Calculated properties

KInSe2 (I-42d) by HSE06 -> V/N 33.5 Å3/atom; vs measured: KInSe2 (C2/c): volume 31.17 Å³/atom (diffraction)
Cs2MnBr4 (I4/mmm) by PBEsol (remark: not the ground state) -> V/N 35.5 Å3/atom; vs measured: Cs2MnBr4 (Pnma): volume 38.27 Å³/atom (diffraction)
calcium iridium oxide CaIrO3 (P6322) by PBEsol -> V/N 13.3 Å3/atom; vs measured: CaIrO3 (Cmcm): volume 11.29 Å³/atom (2 K, diffraction)
bismuth oxide BiO2 (I41/amd) by BEEF-vdW -> V/N 18.4 Å3/atom; vs measured: BiO2 (P21/m): volume 23.80 Å³/atom (298 K, diffraction)
WCo4NiSi9 (R3m), -2.4% uniaxial strain along [1-100] by PBEsol -> V/N 12.8 Å3/atom
lithium silver chloride LiAg2Cl3 (Cmcm) by r²SCAN -> V/N 20.1 Å3/atom
iron silicide Fe3Si4 (C2/m), no spin by BEEF-vdW -> V/N 12.7 Å3/atom
ScPtCuSn intermetallic (F-43m) by PET-OMat-S (machine-learned potential) -> V/N 17.3 Å3/atom